crystal	space group	case	functional	remark	result	experimental value
ZrNiSi	Pnma	-	r2SCAN meta-GGA	-	D(E) averaged from about 0.4 eV below to about 0.4 eV above E_F 0.428 states/eV per atom	-
Hf4C2SiGe	P-6m2	(11-20) surface plane, slab thickness = 8.1 Å	r2SCAN meta-GGA	-	mean nearest-neighbor separation 2.270 angstrom; extent of the slab's atomic coordinates along the surface normal 6.593 angstrom; closest atom–atom distance 2.118 angstrom	-
Ti3Ir2Si3	Cmcm	neutral Ti vacancy (10-fold site), 48-atom cell	HISS	-	D(E) averaged from about 0.4 eV below to about 0.4 eV above E_F 0.411 states/eV per atom	-
Sr4Sn2Bi5	P2/m	-	r2SCAN meta-GGA	-	volume 35 Å³ per atom	-
Ga3Bi	P6_3/mmc	-	DFT-LDA	doubtful: it includes the strain energy of another functional's geometry	ΔH_f 0.1 eV per atom	-
Mn2GeI6	P-31m	sheet, 1 layer	HSEsol	not the ground state	maximum local spin moment 4.535 μB	-
RbGaP	C2/m	(010) surface plane, slab thickness = 9.9 Å	HSE06 hybrid DFT	-	computed direct gap E_g,dir 1.192 eV	-
Cs2HgClBr3	Immm	(100) surface, 5.4 Å film	HISS+SOC	-	valence band maximum below the vacuum level 6.4 eV	-
Heusler MnCo2Si	Fm-3m	Cd substituting for Mn, 12.5% Cd	DFT (PBEsol)	-	unit cell dimension a 5.591 angstrom; mean dopant–neighbour distance over the 8 closest atoms 2.501 angstrom; relative change in volume per atom 1.659 %	-
CrRu5Si4	P4/mmm	(110) surface plane, slab thickness = 8.2 Å	PET-OMat-S (machine-learned potential)	not the ground state	surface energy σ 1.8 J m-2	-
Ta6Al7	R-3m	-	EAM (force field)	-	lowest zone-centre optic mode frequency (negative when imaginary) 52.60 cm⁻¹	-
ZrPd4Al3	R-3m	(10-10) surface, 3.8 Å film	DFT (PBEsol)	-	mean nearest-neighbor separation 2.508 angstrom; extent of the slab's atomic coordinates along the surface normal 3.227 angstrom; closest atom–atom distance 2.410 angstrom	-
Pb3CdSSe3	Imm2	2D form, 1-layer	rVV10	doubtful	orientationally averaged effective hole mass (harmonic average) 0.329 mₑ	-
MgTa2O6	P42/mnm	Ni substituting for Mg, 1 in 4	DFT (PBEsol)	-	computed largest energy gap near the Fermi level 1.086 eV; computed occupied-unoccupied gap 1.086 eV	undoped MgTa2O6 (P42/mnm): band gap = 4.28 eV (absorption edge in optical transmission)
ScCoCuIn	F-43m	(110) surface plane, slab thickness = 6.6 Å	r2SCAN meta-GGA	doubtful	vacuum work function 4.0 eV	-
Sr2MnO3F	P4/nmm	(100) surface plane, slab thickness = 9.5 Å	r2SCAN+rVV10	not the ground state	vacuum work function 2.7 eV	-
TaWRu6	P4/mmm	neutral B interstitial, 32-site supercell, all Δμ = 0 relative to the elemental phases	r2SCAN+SOC	-	formation energy E_f -1.3 eV	-
Nb2Cu	-	(001) surface slab, approx. thickness 9 Å, Cr instead of the outermost Nb	HSE06 hybrid DFT	-	net magnetization 0.8 μB per atom	-
gadolinium cuprate	Cmce	-	DFT (PBEsol)	-	D(E) averaged from about 0.4 eV below to about 0.4 eV above E_F 0.192 states/eV per atom; near-E_F spin polarization 32.47 %; maximum local spin moment 6.839 μB	-
WMo3Se4Te4	Cm	-	r2SCAN+D3(BJ)-ATM	-	volume 23 Å³ per atom	-
Pt3Se4	I4_1/amd	Sb on the Pt site (6-fold site), 1 out of 12	DFT (PBEsol)	-	unit cell dimension a 7.457 angstrom; c-axis lattice parameter 10.56 angstrom; mean dopant–neighbour distance over the 6 closest atoms 2.702 angstrom; relative change in volume per atom 2.396 %	-
ScAg3Zn8	P3m1	-	PET-OMat-S (machine-learned potential)	-	transverse elastic wave velocity in the polycrystal 1.934 km s⁻¹; Debye temperature from elastic constants 256.1 K	-
HfTi3As2P2	P3m1	C substituting for P (next to 6 Ti), 1 in 8	r2SCAN-L	doubtful: it includes the strain energy of another functional's geometry	ΔE_sub 1.3 eV	-
In2GaAl3P6	C2	neutral Al-on-In antisite defect (site 1 of 2), 36-site supercell, all Δμ = 0 relative to the elemental phases	r2SCAN+D3(BJ)-ATM	-	formation energy E_f -0.8 eV	-